Calculated properties

Crystal; Symmetry; Case; Functional; Remark; Result; measured
NbC; P-6m2; in the WC lattice; PBE; without LO-TO splitting; top optical phonon 619 cm⁻¹; unstrained NbC (Fm-3m): zone-centre TO phonon = 17 THz (zone-centre optical mode, TO and LO not distinguished)
Co2ZrWO8; Amm2; -; PBE; "not the ground state; doubtful"; largest spin moment on one atom 2.648 μB; -
Sc5InN6; P2/m; -; PBEsol; -; computed smallest direct gap 0.455 eV; -
PbV2SnO6; Fm-3m; -; AM05; -; "density of states within about 0.2 eV of the Fermi level 0.350 states/eV per atom; spin polarisation near the Fermi level 9.07 %; largest spin moment on one atom 0.281 μB"; -
wurtzite InSb; P63mc; -; CHGNet 0.3.0 (machine-learned potential); -; energy relative to the zinc blende structure -3.78 meV/atom; -
YScN2; P4/mmm; +1.6% uniaxial strain along [110]; rSCAN; -; volume 13.2 Å³ per atom; -
ZrNbN2; P-6m2; -; PBE; -; volume 11.3 Å³ per atom; -
Hf2Zr3O10; R-3m; -; r2SCAN; doubtful: it includes the strain energy of another functional's geometry; energy of formation -3.78 eV per atom; -
ReZn; Pm-3m; in the MnZn lattice; PBE; -; "elastic constant C44 200.7 GPa; Poisson's ratio (Hill average) 0.387"; -
L10 CoPt; P4/mmm; -; rSCAN; -; net moment 1.22 μB per atom; net moment = 1.2 μB/atom
Fe2Co3Pt; Cmmm; +1.6% equibiaxial strain in (100); PBEsol; -; computed band gap 0.00 eV; -
Fe2O3; R-3c; [11-20] axis strained by +2%, remaining dimensions unchanged; PBE; -; computed band gap 0.00 eV; unstrained Fe2O3 (hematite, R-3c): band gap = 2.2 eV
BN; Fmm2; -1.5% equibiaxial strain in (010); GW (G₀W₀@PBE); -; computed smallest direct gap 6.375 eV; BN (hexagonal layered, P63/mmc): smallest direct gap = 6.36 eV (film, 300 K, photocurrent excitation spectroscopy)
rock salt LiCl; Fm-3m; +2% equibiaxial strain in (111); LDA; -; "energy relative to the unstrained cell 3.165 meV/atom; mean in-plane stress, positive in tension 1.615 GPa"; -
PdSi; P213; -; MACE-MPA-0 (machine-learned potential); -; bulk modulus 116 GPa; -
TlAlPAs; Pmm2; -; r2SCAN; -; energy of formation -0.26 eV per atom; -
Th3Tl5; Cmcm; (001) in-plane biaxial strain of +1%, no out-of-plane cell relaxation; PBEsol; -; "density of states within about 0.4 eV of the Fermi level 0.632 states/eV per atom; energy relative to the unstrained cell 3.036 meV/atom; mean in-plane stress, positive in tension 1.720 GPa"; -
Ti2Ni; Fd-3m; pressure: 4.5 GPa; PBEsol; doubtful: the cell may not be fully relaxed; volume 14.0 Å³ per atom; Ti2Ni (Fd-3m) at ambient pressure: volume = 14.94 Å³/atom (diffraction)
MgRuP2; R3m; -; LDA; doubtful: it includes the strain energy of another functional's geometry; energy of formation -0.06 eV per atom; -
Al3Sn; P63/mmc; -; PBE; doubtful: it includes the strain energy of another functional's geometry; energy of formation 0.16 eV per atom; -
MgCd2HgTe4; Amm2; -; PBE; -; lowest optical phonon at the zone centre (negative if imaginary) 22.62 cm⁻¹; -
Ta3TiSi8; C222; -2.4% uniaxial strain along [010]; r2SCAN; -; "longest distance from Si to its first shell of neighbours 3.212 Å; mean transverse strain 0.841 %"; -
Zr7NbN8; C2/m; in the Ti7NbN8 lattice; PBEsol; -; computed band gap 0.00 eV; -
Hf2ZrSiO8; I-4m2; -; LAK; -; volume 12.1 Å³ per atom; -
RbInH4; I-4m2; -; MACE-MPA-0+D3(BJ) (machine-learned potential); -; "elastic constant C11 15.82 GPa; elastic constant C12 16.49 GPa; elastic constant C13 7.79 GPa; elastic constant C33 31.63 GPa; elastic constant C44 -1.00 GPa"; -
FePdB2; Amm2; -; PET-OMat-S (machine-learned potential); without LO-TO splitting; top optical phonon 722 cm⁻¹; -
ZrTa2IrSi4; Pm; -; LDA; -; density of states within about 0.2 eV of the Fermi level 0.490 states/eV per atom; -
Cd5Se2Te3; I-4m2; applied [110]–[001] shear of +1.2%; HSE06; -; computed band gap 1.42 eV; unstrained CdSe0.4Te0.6 (alloy): band gap = 1.32 eV (minimum of gap versus composition)
Ga2NAs; Pm; -; PBEsol; -; energy of formation -0.16 eV per atom; -
NaLiTa2S6; R32; at 20 GPa; PBEsol; -; volume 16.5 Å³ per atom; -
L10 CuNi; P4/mmm; +3% [100] uniaxial strain; PBEsol; -; volume 10.9 Å³ per atom; -
tetragonal MoO2; -; -; PBEsol; -; volume 11.3 Å³ per atom; volume = 11.02 Å³/atom (diffraction)